compound & symmetry & experimental value & functional & formation enthalpy [eV/atom] \\
\hline
BeZn$_{2}$ intermetallic & I4/mcm & - & r²SCAN & 0.12 \\
gadolinium vanadium oxide (GdV$_{3}$O$_{6}$) & Pnma & - & r²SCAN & -2.94 \\
antiferrodistortive TiSrO$_{3}$ & - & TiSrO3 (Pm-3m): formation enthalpy -1671 kJ/mol (298 K, Kubaschewski's thermochemical tables) & r2SCAN+rVV10 & -3.53 \\
BiBaCsTeO$_{6}$ & F$\bar{4}$3m & - & r²SCAN & -1.75 \\
Hg2(S3)(SO4) & P-1 & - & r2SCAN+rVV10 & -0.71 \\
Hf$_{2}$N$_{2}$Te & Immm & - & r²SCAN & -1.62 \\
Tl2TiO5 & Pnma & - & HSE & -1.50 \\
stannite HgCu$_{2}$SiTe$_{4}$ & - & - & HSEsol & -0.23 \\
Sc$_{3}$Ni intermetallic & Cmcm & - & r²SCAN & -0.24 \\
rhombohedral MoS$_{2}$ & - & MoS2 (P63/mmc): formation enthalpy -0.954 eV/atom & r2SCAN+D4 & -1.00 \\
zincblende ScP & - & ScP (Fm-3m): formation enthalpy -343 kJ/mol, or -1.78 eV/atom (298 K, Knudsen effusion at 1767-2209 K) & r2SCAN+rVV10 & -1.13 \\
tantalum molybdenum nitride (TaMo$_{5}$N$_{9}$) & Cm & - & r²SCAN & -0.66 \\